Compound	Space group	System	Theory	Remark	Result	experimental value
Ni4GeSi	P4/mmm	-	r²SCAN+rVV10	-	volume 13 Å³/atom	-
CO₂	No. 136	at 4 GPa	LDA	without LO-TO splitting	highest zone-center phonon frequency 2397 cm-1	CO2 (alpha-CO2 (cubic), Pa-3): highest zone-centre phonon 2344 cm⁻¹ (film, 65 K, infrared transmission spectroscopy)
Cd₄Mg₂SeTe₅	No. 156	-	LDA	-	mean electron effective mass 0.09 m_e	-
BaZn2GeGa	I4mm	-	GGA-PBEsol	doubtful	resistivity times mean free path, ρλ (mean over directions) 17.39 10⁻¹⁶ Ω m²; resistivity times mean free path, ρλ (in the basal plane) 16.89 10⁻¹⁶ Ω m²	-
ZrMgN₂	No. 166	biaxial ε∥ = -2%, (0001) plane	HSE06	-	theoretical smallest direct gap 2.934 eV	-
CaLaAuCu	F-43m	-	SOGGA	-	formation energy -0.4 eV/atom	-
SrBaSbF	No. 129	-	r²SCANh	-	theoretical band gap 1.7 eV	-
Zr₂GeAsTe₂	No. 115	-	r²SCAN+rVV10+SOC	-	theoretical band gap 0.0 eV	-